Computed values

crystal, symmetry, case, theory, remark, result, experimental value
CdI2-type HfSe2, -, "two-dimensional crystal, 3-layer slab", DFT-LDA, -, calculated smallest direct gap 1.260 eV, "bulk HfSe2 (1T, P-3m1): smallest direct gap = 2.02 eV (reflectivity)"
Mo2SeTe3, P3m1, "neutral Te vacancy (site 1 of 3), 24-atom cell", DFT-LDA, doubtful, net spin moment of the cell 0.111 μB; largest spin moment on one atom 0.043 μB, -
LuB6, Pm-3m, -, SCAN, -, density of states within about 0.4 eV of the Fermi level 0.114 states/eV per atom, -
Mo2S3Se, C2/m, "sheet, 2 layers", PBE+D3(BJ), -, cleavage energy 0.54 J/m², -
zinc blende GaSb(110) slab, F-43m, 8.6 Å slab, DFT-LDA, -, mean distance to the nearest neighbour 2.608 Å; distance between the film's outermost nuclei 6.987 Å; shortest distance between two atoms 2.596 Å, -
alpha-Li2O, -, -, HSE06@PBE, -, calculated smallest direct gap 7.143 eV, -
Na2ClBr, R-3m, -, HSE06 hybrid DFT, -, calculated widest gap near the Fermi level 5.810 eV; calculated gap between filled and empty levels 5.810 eV, -
L12 Fe3Pt, -, -, MACE-MPA-0 (machine-learned potential), -, volume 13.1 Å³ per atom, volume = 12.97 Å³/atom (diffraction)
NbW2S4Se2, Cm, "Al-for-W substitution (next to 3 S and 3 Se), doped with 25% aluminum", PBE+rVV10L, -, density of states within about 0.4 eV of the Fermi level 0.395 states/eV per atom, -
ordered In0.2Ga0.8P0.2Sb0.8, Cm, -, DFT (PBEsol), -, shortest distance between two atoms 2.367 Å, -
TiFeSb, F-43m, "(110) surface, 6.2 Å film", DFT (PBEsol), -, mean distance to the nearest neighbour 2.437 Å; distance between the film's outermost nuclei 4.287 Å; shortest distance between two atoms 2.345 Å, -
GaAl2N3, P3m1, -, PBEsol0, -, calculated widest gap near the Fermi level 4.940 eV; calculated gap between filled and empty levels 4.940 eV, "GaAl2N3 (alloy, P63mc): band gap = 4.87 eV (film, optical transmittance and reflectance)"
La2Zr2O7, Fd-3m, "N substituting for O (next to 4 La), 1 in 28", DFT (PBE), -, substitution energy 5.98 eV, -
Cu2NI(100) slab, I-4m2, 3.5 Å slab, DFT-LDA, -, density of states within about 0.2 eV of the Fermi level 0.857 states/eV per atom, -
ordered Ba0.5Ca0.5TiO3, Amm2, "Cs-for-Ba substitution, substitution level 1/4", DFT (PBEsol), "doubtful: the moment doesn't fit the electron count, so bands are partly filled on this k-mesh", net spin moment of the cell 0.584 μB; largest spin moment on one atom 0.035 μB, -
ordered AlSe0.875S0.125, Pm, "I-for-Se substitution (site 5 of 7), substitution level 1/14", DFT-LDA, "doubtful: the moment doesn't fit the electron count, so bands are partly filled on this k-mesh", net spin moment of the cell 0.778 μB; largest spin moment on one atom 0.041 μB, -
MgSiO3(100) slab, C2/m, 20.7 Å slab, DFT-LDA, -, electron affinity 3.66 eV, -
Ni3Sn4, C2/m, "(001) surface, 5.0 Å film", DFT (PBEsol), -, density of states within about 0.2 eV of the Fermi level 0.711 states/eV per atom, -
ScGaAlInO6, R3, -, B3LYP, -, calculated band gap 5.50 eV, -
NaLiAsPN4(100) slab, I-4, 9.9 Å slab, revPBE, -, ionization energy 4.20 eV, -
Al3B2P2As3, R3m, "(11-20) surface, 5.6 Å film", DFT (PBEsol), -, work function 4.78 eV, -
Ga7P4As2Sb, P1, "neutral missing Ga atom (next to 1 As, 1 P and 2 Sb), 28-atom supercell", DFT (PBEsol), -, mean outward shift of the defect site's first shell of neighbours -0.361 Å; largest shift of a host atom 0.636 Å, -
ordered Hf0.75Ti0.25S1.25Se0.75, P3m1, "Nb-for-Ti substitution, substitution level 1/4", PET-OMat-S+D3(BJ) (machine-learned potential), -, substitution energy 1.02 eV, -
ordered Ge0.25Si0.75O2, C2, "neutral Ge-on-Si antisite defect (site 1 of 2), 24-atom supercell", DFT (PBE), -, calculated widest gap near the Fermi level 4.482 eV; calculated gap between filled and empty levels 4.482 eV, -